Calculated properties

At the PET-OMat-S (machine-learned potential) level, the (1 0 0) face of NiIrSi2 in Pmn2_1 (5.2 Å thick layer) shows a specific surface energy of 1.8 J m⁻².

According to DFT-PBEsol, the (0 0 1) face of bcc indium (11.2 Å thick layer) (remark: doubtful: the k-mesh, or the interpolation on it, may be too coarse) has a density of states within about 0.2 eV of the Fermi energy of 0.492 states/eV per atom.

At the DFT-PBE level, the (1 0 1) face of barium manganese arsenide in I4/mmm (7.5 Å thick layer) (remark: not the ground state) shows a specific surface energy of 0.8 J m⁻².

According to DFT-PBE, the (001) surface of Tc in Fm-3m (9.7 Å film) has a specific surface energy of 2.9 J m⁻².

At the PET-OMat-S (machine-learned potential) level, IrRh2Co9 in P-62m shows a formation energy from the elements of 0.0 eV per atom.

According to rSCAN, Ca8Bi3SbO2 in Amm2 has a direction-averaged hole mass m_h (harmonic mean) of 0.232 mₑ.

At the DFT-r2SCAN level, a neutral Sn-on-Ge antisite (next to 2 Ge and 2 Sn) in SnGe3 in Fmm2 (32-atom cell) shows a mean outward relaxation of the nearest neighbours around the defect of 0.131 angstrom and a largest host-atom relaxation distance of 0.155 angstrom.

According to DFT-PBEsol, B_C (site 4 of 4) in Si3C2 in R3m (doped with 6.25% boron) (remark: doubtful) has a lattice parameter c of 42.46 angstrom.

According to DFT-PBEsol, the (1 0 0) face of tetragonal zirconia (7.2 Å thick layer) has an electron affinity (EA) of 2.6 eV. In experiments on ZrO2 (phase not stated), the electron affinity is 2.4 eV.

According to DFT-PBE, Ni2TlSe2 in I4/mmm has a calculated E_g of 0.0 eV. Measurements on it find a band gap of 0 eV (metallic, no gap).

According to DFT-r2SCAN, Hf3WC4 in P4/mmm has a cell volume per atom of 12 Å3/atom.

According to DFT-r2SCAN, O substituting for N (next to 4 Ta and 2 W) in TaWN2 in Pmm2 (12.5% O) has a density of states within about 0.4 eV of the Fermi energy of 0.369 states/eV per atom.